DFT results

SrRh3As [P4mm, tetragonal]
functional: DFT-PBE
formation energy: -0.45 eV/atom

RbPb2Cl5 [I4/mcm]
functional: r2SCAN+rVV10
formation energy: -1.69 eV/atom

NbCrP [Pnma, orthorhombic]
functional: DFT-PBE
formation energy: -0.75 eV/atom

BiInTeSe2 [R3m, rhombohedral]
functional: DFT-r2SCAN
formation energy: -0.44 eV/atom

GaSe (gallium(II) selenide) [C2/m, monoclinic]
functional: r2SCAN+rVV10
formation energy: -0.65 eV/atom
experiment: GaSe (phase not stated): formation enthalpy -146.4 kJ/mol (298 K)

YbAgPb [P-62m]
functional: DFT-r2SCAN
formation energy: -0.42 eV/atom

YTa2O6 [Pmn2_1, orthorhombic]
functional: DFT-r2SCAN
formation energy: -3.21 eV/atom

wurtzite AlN [P63mc]
functional: DFT-HSE06
formation energy: -1.51 eV/atom
experiment: formation enthalpy -318 kJ/mol (hexagonal, 298.15 K)

K2ZnSnAs2 [P3m1]
functional: DFT-r2SCAN
formation energy: -0.54 eV/atom

Li2BaSnSe4 [I-42m, tetragonal]
functional: r2SCAN+rVV10
formation energy: -1.37 eV/atom

NaBaFeH7 [Pmn2_1, orthorhombic]
functional: DFT-r2SCAN
formation energy: -0.33 eV/atom

Ga(NH3)H3 (ammonia gallane) [Cmc2_1, orthorhombic]
functional: HSE06+D3
formation energy: -0.17 eV/atom

SrGe2S2 [P-3m1, trigonal]
functional: DFT-r2SCAN
formation energy: -1.08 eV/atom

ThMn2Al5 [Immm]
functional: DFT-r2SCAN
formation energy: -0.27 eV/atom

Na2PbCl6 (sodium hexachloroplumbate(IV)) [P312, trigonal]
functional: r2SCAN+rVV10
formation energy: -1.45 eV/atom

LaPd2Si2 [I4/mmm, tetragonal]
functional: DFT (LDA)
formation energy: -0.99 eV/atom

KRuAs [P4/nmm, tetragonal]
functional: r2SCAN+rVV10
formation energy: -0.44 eV/atom

Ca2InTe2I3 [P3m1, trigonal]
functional: r2SCAN+rVV10
formation energy: -1.39 eV/atom

KAuCl3 [C2/m, monoclinic]
functional: r2SCAN+rVV10
formation energy: -1.23 eV/atom

Li2ZnGa [F-43m, cubic]
functional: DFT-PBEsol
formation energy: -0.32 eV/atom

Ga2O3 (gallia) [Cmc2_1, orthorhombic]
functional: DFT-r2SCAN
formation energy: -2.06 eV/atom
experiment: Ga2O3 (C2/m): formation enthalpy -1089 kJ/mol (298 K, Kubaschewski thermochemical tables)

TiTc2Si6 [I4/mmm, tetragonal]
functional: DFT-r2SCAN
formation energy: -0.43 eV/atom

Cu2Si3P5 [Cm, monoclinic]
functional: DFT-r2SCAN
formation energy: -0.22 eV/atom

Al4CrO5(OH)5 [Cm]
functional: r2SCAN+rVV10
formation energy: -2.41 eV/atom

PbSnF4 (lead tetrafluorostannate) [P2/c, monoclinic]
functional: r2SCAN+rVV10
formation energy: -2.54 eV/atom

SrGa2Br5Cl [P2_12_12_1, orthorhombic]
functional: r2SCAN+rVV10
formation energy: -1.46 eV/atom

HgBr2 [P42/nmc]
functional: HSE06+D3
formation energy: -0.52 eV/atom
experiment: HgBr2 (Cmc21): formation enthalpy -40.8 kcal/mol (single crystal, 298 K)

Li4CuCl5 [I4/mmm, tetragonal]
functional: r2SCAN+rVV10
formation energy: -1.79 eV/atom

WNiSi [P3m1]
functional: DFT-r2SCAN
formation energy: -0.05 eV/atom

strontium dicarbide-II [C2/c, monoclinic]
functional: DFT-r2SCAN
formation energy: -0.14 eV/atom
experiment: SrC2 (tetragonal, I4/mmm): formation enthalpy -84.5 kJ/mol (298 K)

ThTe5 [Cmcm, orthorhombic]
functional: r2SCAN+rVV10
formation energy: -0.66 eV/atom

SrPdN [P4/mmm]
functional: r2SCAN+rVV10
formation energy: -0.59 eV/atom